| compound | space group | case | functional | remark | calculated Eg [eV] | experiment |
|---|---|---|---|---|---|---|
| LiAlAs2O7 | C2 | - | PBE0@PBE | - | 5.77 | - |
| Fe3Ag | Pm-3m | - | r2SCAN meta-GGA | - | 0.00 | - |
| trigonal HfSnS2Se2 | P3m1 | under biaxial strain of -1.2% in the (0001) plane | GW (G₀W₀@LDA) | - | 0.93 | - |
| calcite LuBO3 | R-3c | +2% biaxial strain in the (0001) plane, other dimensions held | r2SCAN+D3(BJ) | - | 5.58 | - |
| rhombohedral InAlZnO4 | R3m | under biaxial strain of +1% in the (0001) plane | DFT-LDA | - | 1.73 | - |
| trigonal ZnGe2SnO5 | P3m1 | - | HSE03 | - | 0.00 | - |
| trigonal Ga2AlAs3 | P3m1 | - | DFT (PBE) | - | 0.52 | - |
| rhombohedral Zr3Si3N8 | R3 | - | HSE06@PBE | - | 3.86 | - |
| alpha-lithium metaaluminate | - | at a pressure of 6 GPa | r2SCAN+D3(BJ) | - | 7.86 | - |
| hexagonal Pd4GeTi | P-6m2 | - | SCAN | - | 0.00 | - |
| CdZnSSe | P3m1 | -2.4% uniaxial strain along [0001] | HSE06@PBE | - | 1.66 | Cd0.5Zn0.5S0.5Se0.5 (wurtzite, P63mc): band gap 2.45 eV (film, 300 K, optical transmission) |
| YSc2InN4 | I-4m2 | -0.75% biaxial strain in the (001) plane | WC | - | 0.70 | - |
| Na2YSe2F | Cmmm | - | GW (G₀W₀@PBE) | - | 2.44 | - |
| niningerite (magnesium sulphide) | - | - | GW (G₀W₀@PBE) | - | 4.24 | - |
| trigonal Zn2PI | P3m1 | - | DFT (PBEsol) | - | 0.74 | - |
| rhombohedral AlB2N3 | R32 | at a pressure of 0.5 GPa | r2SCAN+rVV10 | - | 2.56 | - |
| tetragonal IrCuAl2 | P4/mmm | under biaxial strain of -2% in the (100) plane | r2SCAN meta-GGA | - | 0.00 | - |
| IrSbS | Pmn21 | - | HSE06@PBE | - | 1.22 | - |
| monoclinic Hf4Se3S5 | Cm | - | PBEsol+D3(BJ)-ATM | - | 0.25 | - |
| orthorhombic Zr2GeSiO8 | Cmm2 | at the lattice parameters of Zr2TiSiO8 | RPBE | - | 2.52 | - |
| layered lithium cobaltate | R-3m | - | GW (G₀W₀@PBE) | - | 1.87 | - |
| cubic MnNiGeSn | F-43m | - | AM05 | - | 0.00 | - |
| triclinic In4SeS3 | P1 | under biaxial strain of -0.75% in the (001) plane | HSE06@PBE | - | 1.71 | - |
| trigonal Pt3SeS5 | P3m1 | under biaxial strain of +3% in the (0001) plane | r2SCAN meta-GGA | - | 0.00 | - |
| trigonal BiSbS3 | P3m1 | - | rev-vdW-DF2 | - | 0.56 | - |
| monoclinic Y2TaNbO8 | C2 | +2.4% [100] uniaxial strain, lateral dimensions fixed | DFT (PBEsol) | - | 3.66 | - |
| rhombohedral PbSnI6 | R3 | uniaxial strain ∥ [11-20]: -0.8% | rev-vdW-DF2 | - | 0.53 | - |
| trigonal LiBS2 (lithium metathioborate) | P3m1 | uniaxial strain ∥ [0001]: +1% | GW (G₀W₀@PBE) | - | 1.91 | - |
| rhombohedral ScBiAl2O6 | R3 | uniaxial strain ∥ [0001]: +1.6% | GW (G₀W₀@PBEsol) | doubtful: the step to a band edge, which was taken from another method's bands, may not hold here | 4.45 | - |
| rhombohedral CuPb4Se4S4 | R3m | under biaxial strain of -1.2% in the (0001) plane | DFT (PBE) | - | 0.00 | - |
| Ge4SSe2Te | Pm | +2.25% shear strain between [100] and [010] | DFT-LDA | - | 0.58 | - |
| Cs4SnS4 | P-43m | +2.4% biaxial strain in the (001) plane | DFT (PBE) | - | 2.32 | - |